Computed values

MnPt4Co4 (I4/mmm) / r²SCAN / formation energy: -0.19 eV per atom
CaSc2MoO6 (R3), neutral Sc on the Mo site (Sc_Mo), 40-atom cell / HSE / calculated widest gap near the Fermi level: 2.006 eV / net spin moment of the cell: 5 μB
Cd4LaGd3Pd8 (Pm-3m) / MACE-MPA-0 (machine-learned potential) / shear modulus (Hill average): 17.45 GPa / Young's modulus (Hill average): 48.87 GPa / highest zone-centre vibration of the computed cell: 136.4 cm⁻¹ / Poisson's ratio (Hill average): 0.400 / longitudinal speed of sound in a polycrystal: 3.288 km/s / transverse speed of sound in a polycrystal: 1.341 km/s
NiAgAl2 (P4/mmm), (110) surface, 6.1 Å film / LDA (remark: doubtful) / density of states within about 0.2 eV of the Fermi level: 0.254 states/eV per atom
LaPtAs (I4_1md) / LDA (remark: doubtful: it includes the strain energy of another functional's geometry) / formation energy: -1.27 eV per atom
Ba4SnP (P4/mmm) / GGA-PBEsol (remark: without LO-TO splitting) / highest zone-center phonon: 181 cm⁻¹
CsRbInBr5 (Pmmm) / GGA-PBEsol / volume: 38.9 Å³ per atom
TiVSnS6 (R3), sheet, 1 layer / r²SCAN+D3(BJ) / formation energy: -0.89 eV per atom
alpha-tin(II) sulfide (Pnma), Zn on the Sn site (Zn_Sn), 1 in 16 / r²SCAN0 / calculated widest gap near the Fermi level: 2.250 eV / calculated gap between filled and empty levels: 2.250 eV; vs measured: undoped SnS (orthorhombic, Pnma): band gap 1.07 eV (ceramic)
Zr2Pt2AlBi (I-42d) / r²SCAN / volume: 21.4 Å³ per atom
Ni7Ag2 (P-31m), neutral vacant Ni site (Va_Ni) (next to 6 Ag and 6 Ni), 27-atom cell / HSE (remark: doubtful) / net spin moment of the cell: 17.52 μB
HgGeF6 (R-3), neutral vacant F site (Va_F), 32-atom cell, from the pure elements / r²SCAN / formation energy: 4.10 eV